According to r2SCAN, FeB-type LaSi has a mean atomic volume of 26 Å³ per atom. In experiments on it, the volume is 25.16 Å³/atom (diffraction). According to r2SCAN, K2HgPu3O12 in P-1 has a mean atomic volume of 17 Å³ per atom. At the r2SCAN+D4 level, alpha-IrLi2O3 in C2/m shows a mean atomic volume of 9 Å³ per atom. At the r2SCAN+U+rVV10 level, CrH2Br6 in C2/c shows a mean atomic volume of 26 Å³ per atom. At the r2SCAN level, La2Ga in Immm shows a mean atomic volume of 30 Å³ per atom. According to r2SCAN+rVV10, LiTe3 in P-3c1 has a mean atomic volume of 29 Å³ per atom. When it is measured, the volume is 29.25 Å³/atom (diffraction). At the r2SCAN+rVV10 level, BiBa8P4 in F-43m shows a mean atomic volume of 48 Å³ per atom. At the r2SCAN0 level, cubic NbC shows a mean atomic volume of 11 Å³ per atom. In the lab, it shows a volume of 11.16 Å³/atom (diffraction).